Computed values

When Ru2B3 (P63/mmc) is measured, the volume is 9.36 Å³/atom (diffraction). PET-MAD-S 1.6 (machine-learned potential) predicts that hexagonal Ru2B3 [P63/mmc] has a volume per atom of 9.4 A^3/atom.
GGA-PBEsol gives orthorhombic Lu2Cu2SrPbS6 [Amm2] a volume per atom of 20.2 A^3/atom.
PET-OMAD-S (machine-learned potential) gives tetragonal ordered Hg0.2Cd0.8Se [I-4] a volume per atom of 28.3 A^3/atom.
HSE predicts that monoclinic Sr4SbAsBr2 [P21/m] has a volume per atom of 35.6 A^3/atom.
HSE gives orthorhombic CsScTe2 [Ama2] a volume per atom of 51.8 A^3/atom.
r2SCAN+D3(BJ) gives monoclinic Hf2Ti2SnS10 [C2/m] (pressure: 2 GPa) a volume per atom of 20.2 A^3/atom.
SG4 gives tetragonal Co4PtAl5 [P4/mmm] ((001) biaxial strain, ε = -1.6%) a volume per atom of 11.7 A^3/atom.
MACE-MPA-0 (machine-learned potential) gives trigonal Co3Fe2Pt [P3m1] a volume per atom of 12.5 A^3/atom.
GGA-PBEsol gives orthorhombic TaMo3 [Immm] (-1% [001] uniaxial strain) a volume per atom of 15.8 A^3/atom.
r2SCAN+rVV10 predicts that monoclinic chromium sulfur bromide (CrSBr) [C2/m] has a volume per atom of 21.7 A^3/atom.
r²SCAN gives Ba2SO [Cc] a volume per atom of 28.7 A^3/atom.
PET-OMat-S (machine-learned potential) gives tetragonal Ta4AlW5 [P4/mmm] a volume per atom of 16.8 A^3/atom.